Simulation summary

Within PBEsol, Hf2InC MAX phase (P63/mmc) (at 8 GPa) is found to have an intrinsic resistivity at 300 K of 11.1 μΩ·cm. Measurements on Hf2InC (P63/mmc) at ambient pressure find a resistivity of 19 μΩ cm (300 K).
Within PBEsol, copper oxide (Cu$_{3}$O) (P6$_{3}$22, #182) (same cell size and shape as Cu$_{3}$N) (remark: without LO-TO splitting) is found to have a highest-frequency Γ mode without LO–TO splitting of 425 cm⁻¹.
Within HSE06, intermetallic HfPtCu$_{2}$ (P4/mmm, #123) (remark: doubtful) is found to have a mean carrier speed at the Fermi energy of 3.805 10⁵ m/s.
Within HSE06, Ca3 F2 Ge1 (Cmcm, #63) is found to have a theoretical E$_{g}$ of 1.45 eV.
Ag2 Ba1 Mg1 O8 V2 (P$\bar{3}$, #147) was studied in HSE12s, where its theoretical E$_{g}$ equals 4.72 eV.
intermetallic TiRh$_{4}$ (I4/mmm, #139) (same cell size and shape as CrRh$_{4}$) was studied in r²SCAN (remark: without LO-TO splitting), where its highest-frequency Γ mode without LO–TO splitting equals 265 cm⁻¹.
Au1 B1 C4 N4 (P$\bar{4}$3m, #215) (same cell size and shape as CuBC$_{4}$N$_{4}$) was studied in MS2, where its theoretical E$_{g}$ equals 4.07 eV.
cadmium tin selenide (CdSnSe) (P3m1, #156) was studied in GAM, where its atomic volume equals 34.2 A^3/atom.
intermetallic Ti$_{2}$MoSn (Ama2, #40) was studied in HSE06 (remark: doubtful: it includes the strain energy of another functional's geometry), where its formation energy per atom equals -0.25 eV/atom.
niobium hafnium tantalum carbide (NbHfTaC$_{3}$) (Imm2, #44) was studied in r²SCAN, where its density of electronic states g(E) within roughly 0.2 eV on either side of the Fermi level equals 0.280 states/eV per atom, its intraband plasma frequency ω$_{p}$ (isotropic average) equals 6.350 eV and its ρ × λ (directional average) equals 10.13 10⁻¹⁶ Ω m².
post-perovskite calcium stannate was studied in PBEsol, where its atomic volume equals 12.1 A^3/atom. In experiments on CaSnO3 (Pm-3m), the volume is 10.97 Å³/atom (diffraction).
Within PET-MAD-S 1.6 (machine-learned potential), ordered Sn$_{0.2}$Ge$_{0.2}$Si$_{0.6}$ (R3m, #160) is found to have a Hill-averaged shear modulus G$_{H}$ of 39.89 GPa, a polycrystalline Young's modulus (Hill) of 100.7 GPa, an elastic modulus C$_{11}$ of 127.3 GPa, an elastic modulus C$_{12}$ of 43.89 GPa, an elastic modulus C$_{13}$ of 36.16 GPa and an elastic modulus C$_{33}$ of 147.1 GPa.
Within HSE06, CsKRb2Mg4As4 (I4mm) is found to have an elastic modulus C$_{13}$ of 12.87 GPa, an elastic modulus C$_{33}$ of 25.78 GPa, an elastic modulus C$_{44}$ of 12.35 GPa, a Poisson's ratio ν$_{H}$ in the Hill approximation of 0.205, an aggregate compressional wave velocity V$_{P}$ of 3.603 km/s and a shear sound speed (polycrystalline) of 2.195 km/s.
Within PBEsol, As2 Ba3 N8 O6 P4 (P$\bar{1}$, #2) (+1.2% [001] uniaxial strain) is found to have a strain energy E$_{s}$ of 0.887 meV per atom and a longitudinal stress in uniaxial tension (+) or compression (−) of 1.734 GPa.
intermetallic NiCu$_{5}$ (P2/m, #10) was studied in PBEsol, where its atomic volume equals 11.1 A^3/atom.
In2SbGaAlAs5 (Cm) was studied in r²SCAN, where its lowest optical-branch frequency at the BZ center (negative for an imaginary mode) equals 44.22 cm⁻¹.